Calculated properties

r²SCAN run on rock-salt KCl (Fm-3m) finished: energy of formation = -2.2 eV per atom [measured: formation enthalpy -435.9 kJ/mol (sylvite, 298 K)]
r²SCAN run on B4C (Cm, #8) finished: lattice constant a = 8.753 Å, lattice constant b = 5.594 Å, lattice constant c = 5.045 Å, cell angle β = 118.80 degrees
r2SCAN, Reuss's bound at 300 K run on FeGeO6H6 (P1, #1) finished: bulk modulus = 78 GPa [measured: FeGeO6H6 (tetragonal stottite, P42/n): bulk modulus 78.4 GPa (single crystal, 300 K, high-pressure single-crystal X-ray diffraction)]
PET-OMAD, harmonic, on a structure that the potential relaxed and DFT didn't run on wurtzite CdS (P63mc) (remark: without LO-TO splitting) finished: top optical phonon = 294 cm⁻¹ [measured: CdS (F-43m): highest zone-centre phonon 246 cm⁻¹ (film, 4.1 nm, 100 K, in situ resonant Raman)]